DFT results

formula	space group	method	remark	result	experiment
orthorhombic PaSi (111)	Cmcm	r2SCAN meta-GGA	-	surface energy per unit area 1.42 J/m2	-
tetragonal Cs2PdCl4 (cesium tetrachloropalladate(II))	P4/mmm	r2SCAN+rVV10	-	calculated VBM–CBM gap 1.97 eV	-
crystal of GaAs with beryllium doping of 10^17 per cm³, thermally annealed at 550 °C following 950 °C growth at anion share 0.4 under hydrogen at 10^−1 bar	-	VASP (PBEsol with hybrid band edges)	-	log₁₀(p/cm⁻³) 16.99; acceptor level measured from the valence-band edge 0.0202 eV; dopant supersaturation -1.45 eV	-
orthorhombic BLiO4Si	C2221	r2SCAN meta-GGA	-	clamped-ion dielectric permittivity ε(∞) 2.60; lowest optical phonon frequency ω_opt(Γ) 137 1/cm; highest Γ-point phonon frequency including LO–TO splitting 1195 1/cm	-
Ca in 30 nm of Ga20In16N36	-	VASP (PBE+U)	-	defect level above the VBM 0.4694 eV; nonradiative electron capture barrier 0.484 eV; log₁₀ τ_SRH -4.09 s; log₁₀ IQE at 10 A/cm² 1.94 %	-
RbSrCl3	Pnma	r2SCAN+rVV10	-	formation energy per atom -2.66 eV/atom	-
rhombohedral Co2NiTa	R-3m	r2SCAN meta-GGA	-	mass per unit volume 12.54 g/cc; decomposition energy (negative if stable) 0 meV per atom; cohesive energy per atom 5.70 eV/atom; density of states at the Fermi level 0.46 per eV per atom	-
cubic BN, doped with 10^19.2 cm⁻³ Be, grown at 1400 °C with anion share 1 and 10^−3.5 bar of hydrogen, annealed at 575 °C	-	our DFT code (r2SCAN)	hydrogen from H2 or its compound with the anion, whichever gives it the lower chemical potential	log₁₀(p/cm⁻³) 18.57; acceptor level measured from the valence-band edge 0.174 eV; dopant supersaturation -0.0404 eV	-
cubic Be3Cr	Pm-3m	DFT (PBE)	-	mass per unit volume 3.74 g/cc; decomposition energy (negative if stable) 50 meV per atom; cohesive energy per atom 3.95 eV/atom; density of states at the Fermi level 0.25 per eV per atom	-
GaI	Fm-3m	r2SCAN+rVV10	-	formation energy per atom -0.27 eV/atom	-
4H-SiC crystal grown at 1300 °C (anion share 0.8) with Al incorporated at 10^17.55 cm⁻³	-	VASP (PBEsol)	-	log₁₀(p/cm⁻³) 17.13; log₁₀(solubility/cm⁻³) 19.62; dopant supersaturation -1.05 eV	-
ZrPtGe	Pnma	r2SCAN meta-GGA	-	volume per atom 17.1 Å³/atom	volume = 16.91 Å³/atom (295 K, diffraction)
trigonal Al12CaO27Si4	P-3	evGW0	-	calculated VBM–CBM gap 9.46 eV	-
phosphorus-doped ZnTe containing 10 mol% CdTe, with a dopant concentration of 10^16.67 cm⁻³, grown at 700 °C and anion share 0.2	-	our DFT code (r2SCAN)	an upper limit	log₁₀ of the concentration of compensating charges in cm⁻³ 12	-
cubic potassium silicofluoride	Fm-3m	r2SCAN meta-GGA	-	mass per unit volume 2.82 g/cc; decomposition energy (negative if stable) -73 meV per atom; cohesive energy per atom 4.71 eV/atom	density = 2.665 g/cm³ (cubic, 290 K)
orthorhombic F2TaTe	Immm	HSE06+D3	-	magnetization M 0.00 μ_B/atom	-